DFT results

Crystal; Symmetry; System; Method; Remark; Result; lab value
palladosilicide (palladium silicide); -; -; r²SCAN; -; DOS within ~0.2 eV of E_F 0.214 states/eV per atom; -
TiNbC₂; P4/mmm, No. 123; -; PBE; -; DOS within ~0.4 eV of E_F 0.301 states/eV per atom; -
Cd₃Zn₃S₅Se; P3m1, No. 156; neutral Zn vacancy defect (next to 3 S and 1 Se), 36-atom cell, from the pure elements; PET-OMat-S (machine-learned potential); -; energy of formation 3.5 eV; -
WMo3S6Se2; Pmm2; Br substituting for Se, 1 in 4; LDA; doubtful: it includes the strain energy of another functional's geometry; ΔE_sub 0.8 eV; -
ordered In₀.₂₅Ga₀.₇₅Se; P3m1, No. 156; -; PBE+D3(BJ); -; "a 3.833 angstrom; lattice constant c 16.07 angstrom"; -
Li₄NH (lithium nitride hydride); I4₁/a, No. 88; (001) surface plane, 9.8 Å film; LAK; -; theoretical band gap 1.0 eV; -
rock-salt ZrN; Fm-3m; (001) surface, 6.8 Å film; LDA; -; vacuum work function 2.6 eV; ZrN (Fm-3m): work function 3.9 eV
Ga2NAs; R3m; S substituting for N, 14.3% S; PBEsol; -; "a 3.681 angstrom; lattice constant c 18.30 angstrom; ⟨d_NN⟩ (dopant site, 4-fold coordination) 2.555 angstrom; ΔV/V (per-atom volumes) 5.208 %"; -
LaLuO3; P21/m; -; PBEsol; -; average distance from Lu to its 7 nearest neighbors 2.332 angstrom; -
zinc-blende silicon carbide(110) surface; -; 9.2 Å film, hydrogen-capped; LDA; -; EA 3.3 eV; -
ordered Hg₀.₅Zn₀.₅Se(112̄0) surface; R3m, No. 160; 6.2 Å film; PET-MAD-S 1.6 (machine-learned potential); -; surface energy per unit area 0.3 J m⁻²; -
BeCl₂ (beryllium chloride); P3̄m1, No. 164; two-dimensional structure, 4 layers; PBE+D3(BJ); -; cleaving energy 0.2 J m⁻²; -
BaCoMnGe₂; Fdd2, No. 43; -; SevenNet-0 (machine-learned potential); -; cell volume per atom 21 Å3/atom; -
AlB2-type vanadium diboride; -; -; PBE; -; "density 5.117 g/cm³; average nearest-neighbor distance 1.920 angstrom; average distance from V to its 12 nearest neighbors 2.299 angstrom"; density 5.1 g/cm³ (hexagonal, theoretical density)
rock-salt yttrium nitride(001) surface; -; 14.7 Å film; HSE06@PBE; -; theoretical E_g (direct) 1.320 eV; bulk YN (Fm-3m): smallest direct gap 1.45 eV (powder, optical absorption edge)
CuAu-type NiPt(110) surface; -; 5.7 Å film; PBEsol; -; surface energy per unit area 2.5 J m⁻²; -